We ran GGA-PBEsol on Ag7Cu in I4/mmm and found that its bulk modulus B is 123 GPa.

When orthorhombic La<sub>2</sub>CoIr<sub>3</sub>B<sub>4</sub>C<sub>2</sub> in C222 is calculated with r²SCAN (remark: doubtful), the mean density of states in a window of roughly ±0.4 eV centred on E<sub>F</sub> is 0.537 states/eV per atom.

We ran SOGGA on PuPt2 in Fd-3m and found that its volume is 18 Å³/atom. Experiment gives it a volume of 18.53 Å³/atom (diffraction).

We ran SCAN on hexagonal Sc<sub>2</sub>Te in P6<sub>3</sub>mc (remark: doubtful: it includes the strain energy of another functional's geometry) and found that its heat of formation is -0.7 eV/atom.

We ran r²SCAN on tetragonal Bi<sub>8</sub>O<sub>8</sub>Te<sub>3</sub>S in P4/mmm (under +3% shear between [110] and [001]) and found that its average nearest-neighbor distance ⟨d<sub>NN</sub>⟩ is 2.511 Å, its min. O–1NN distance is 2.291 Å and its maximum first-shell bond length around oxygen is 2.381 Å.

When ScTe in P63/mmc (-0.75% biaxial strain in the (10-10) plane) is calculated with r²SCAN, the volume is 25 Å³/atom. When unstrained ScTe (P63/mmc) is measured, the volume is 24.71 Å³/atom (293 K, diffraction).

We ran SevenNet-0 (machine-learned potential) on monoclinic Rh<sub>6</sub>AgCu in C2/m and found that its bulk modulus B is 208 GPa.

When tetragonal SrAu<sub>3</sub>Pb in P4/nmm is calculated with GGA-PBEsol (remark: without LO-TO splitting), the maximum zone-center phonon frequency (no LO-TO splitting) is 176 1/cm.

When orthorhombic LaFeO<sub>3</sub> in Imma is calculated with LAK, the net spin moment is 1.0 μ_B/atom. When LaFeO3 (orthorhombic perovskite, Pnma) is measured, the saturation moment per atom is 0.0088 μB (single crystal, in a saturating field, weak ferromagnetic moment of canted antiferromagnet).

When Mn2Pt3Ni3 in Cm is calculated with r²SCAN (remark: not the ground state), the heat of formation is -0.2 eV/atom.

We ran r²SCAN on orthorhombic RuCrSb<sub>2</sub> in Pmc2<sub>1</sub> (AFM ↑↑↓↓) and found that its mean density of states in a window of roughly ±0.4 eV centred on E<sub>F</sub> is 0.535 states/eV per atom and its max. atomic spin moment m<sub>s</sub> is 3.414 μ_B.

When tetragonal LiCd<sub>2</sub>GaS<sub>4</sub> in I-4 (+1.5% biaxial strain parallel to (001)) is calculated with PBEsol+D3(BJ), the calculated electronic band gap is 1.8 eV.

When hexagonal Hf<sub>3</sub>Zr<sub>3</sub>RuBi<sub>2</sub> in P-62m is calculated with GGA-PBEsol, the heat of formation is -0.4 eV/atom.

We ran r²SCAN on orthorhombic ordered ScSe<sub>0.25</sub>S<sub>0.75</sub> in Cmmm and found that its heat of formation is -2.0 eV/atom.

When monoclinic ordered NiGe<sub>0.5</sub>Si<sub>0.5</sub> in P2<sub>1</sub> is calculated with MACE-MPA-0 (machine-learned potential), the heat of formation is -0.3 eV/atom.

When rhombohedral As<sub>4</sub>SeS<sub>2</sub> in R-3m is calculated with rev-vdW-DF2, the volume is 21 Å³/atom.

We ran r²SCAN on monoclinic Nb<sub>2</sub>Mo<sub>5</sub> in C2/m (under biaxial strain of +3% in the (001) plane, other dimensions fixed) and found that its average nearest-neighbor distance ⟨d<sub>NN</sub>⟩ is 2.781 Å, its min. Mo–1NN distance is 2.773 Å and its maximum first-shell bond length around molybdenum is 2.864 Å.

We ran r²SCAN on tetragonal LaPdPtGe<sub>2</sub> in I-4m2 and found that its mean density of states in a window of roughly ±0.2 eV centred on E<sub>F</sub> is 0.559 states/eV per atom.

We ran AM05 on tetragonal YFe<sub>2</sub>Al<sub>2</sub> in I4/mmm (nonmagnetic calculation) (remark: doubtful: it includes the strain energy of another functional's geometry) and found that its E − E<sub>FM</sub> (reference started ferromagnetic) is 20.76 meV per Fe atom.

We ran GGA-PBEsol on BiTiBaNaO6 in #216 (with the lattice vectors of NaSrTiBiO6) and found that its calculated smallest direct gap is 1.013 eV.

We ran GGA-PBEsol on tetragonal LaRhAuGa<sub>2</sub> in P4/nmm and found that its mean density of states in a window of roughly ±0.2 eV centred on E<sub>F</sub> is 0.784 states/eV per atom.

We ran r2SCAN+rVV10 on MgSc2S4 in R-3m and found that its volume is 24 Å³/atom. In experiments on MgSc2S4 (Fd-3m), the volume is 21.43 Å³/atom (diffraction).

We ran revTPSS on tetragonal YVS<sub>4</sub> in I4<sub>1</sub>/a and found that its harmonic average of the effective mass of holes over crystal directions is 1.404 m0.

We ran HISS on β-ZrSi (+2.25% uniaxial strain parallel to [100]) and found that its calculated electronic band gap is 0.0 eV. Experiment gives unstrained ZrSi (B27, Pnma) a band gap of 0 eV (metallic, no gap).